Calculated properties

When PbTi$_2$O$_6$ [#12] is calculated with r²SCAN+U, the modulus of elasticity in shear is 66 GPa and the Young's modulus is 173 GPa.
We ran a hybrid's calculation of manganese's light (HSE06 ΔSCF on r²SCAN+U's structure, scaled to measurement) on Ca2Bi2O5 [P-1] and found that its Mn²⁺ emission energy is 1.729 eV.
We ran r²SCAN+rVV10 on the (001) surface of Cu$_2$HgSnSe$_2$S$_2$ [#5] and found that its γ$_{surf}$ is 0.53 J/m2.
We ran DFT (r2SCAN) on Ti4BN2 [Cmcm] and found that its V/N is 11.0 Å3/atom.
When Bi2Ge2S5 [P-3m1] is calculated with HSE06+D3, the V/N is 22.1 Å3/atom.
We ran r²SCAN+rVV10 on the (10$\bar{1}$4) surface of ScInTe$_2$ [#166] and found that its workfunction is 3.57 eV.
When CaZn15V16O48 [P1] is calculated with hybrid DFT (HSE06) (remark: the magnetic order is undecided), the largest atomic magnetic moment is 1.48 μB, the μ$_{0M}$ is 0.21 T and the magnetic energy difference ΔE = E$_{other}$ − E$_{FM}$ (lowest-energy other order) is 0.0 meV per magnetic atom.
We ran r²SCAN, for its lowest face on Nb$_2$SnC MAX phase and found that its surface formation energy per unit area is 1.65 J/m2 and its Φ is 3.72 eV.
Experimentally, Al2Te3 (phase not stated) has a band gap of 2.5 eV. We ran G₀W₀@r²SCAN on Al$_2$Te$_3$ [#9] and found that its computed E$_g$ (G0W0) is 2.63 eV.
When GdRhTe [F-43m] is calculated with r²SCAN+rVV10, the modulus of elasticity in shear is 47 GPa and the Young's modulus is 124 GPa.
We ran DFT (r2SCAN) on the (010) surface of NaSmGeO$_4$ [#62] (remark: 4f levels left out) and found that its valence band maximum below the vacuum level is 5.84 eV.
When Sn$_3$Ge$_8$VTe$_{12}$ [#8] is calculated with r²SCAN+rVV10, the V/N is 28.3 Å3/atom.
We ran r²SCAN+rVV10 on the (131) surface of ScHf$_3$S$_6$ [#12] and found that its γ$_{surf}$ is 0.79 J/m2.
When Pr$_3$UN$_4$ [#13] is calculated with r²SCAN+rVV10, the heat of formation is -1.65 eV per atom.
We ran r²SCAN+rVV10 on the (021) surface of EuBr$_3$ [#63] and found that its γ$_{surf}$ is 0.22 J/m2.
When AgHg2GaS4 [I-4] is calculated with the study of doping limits (r²SCAN, against HSE06's band edges), the n-type Fermi-level pinning position below the conduction band edge is -0.18 eV and the E$_{pin}$(p-type) − E$_{VBM}$ is 0.52 eV.
When the (113) surface of NbPd$_6$Al [#123] is calculated with DFT (r2SCAN), the workfunction is 4.71 eV.
When interstitial Cl in HfZr5N5 [C2/m] is calculated with DFT (r2SCAN) (remark: with one N atom pushed out of its site), the partial atomic volume of a single added Cl atom is 12.9 Å³.
When a neutral vacant N site (Va$_\text{N}$) in Mg$_2$HfTa$_3$N$_6$ [#193] (N-rich chemical potentials) is calculated with DFT (r2SCAN), the energy of formation is 3.56 eV.
When Tl$_2$MgSnS$_4$ [#121] is calculated with DFT (r2SCAN), the magnetic moment per atom is 0.00 μ_B/atom.
We ran r²SCAN+rVV10 on Cd(HF$_2$)$_2$ [#70] and found that its density ρ is 4.50 g/cc, its energy above the lowest-energy combination of other phases is -13 meV/atom and its cohesive energy is 3.42 eV per atom.
When a neutral vacant O site (Va$_\text{O}$) in Gd$_5$Si$_2$BO$_{13}$ [#6] is calculated with DFT (r2SCAN), the change in net spin moment caused by a single vacancy is 0.00 μB.
We ran r²SCAN+rVV10 on Ag$_3$BiSe$_4$ [#14] and found that its density ρ is 7.32 g/cc, its energy above the lowest-energy combination of other phases is 50 meV/atom and its cohesive energy is 3.01 eV per atom.
We ran DFT (r2SCAN) on MgPd [P4/mmm] and found that its density ρ is 6.93 g/cc, its cohesive energy is 3.62 eV per atom and its electronic density of states at the Fermi level N(E$_F$) is 0.323 per eV per atom.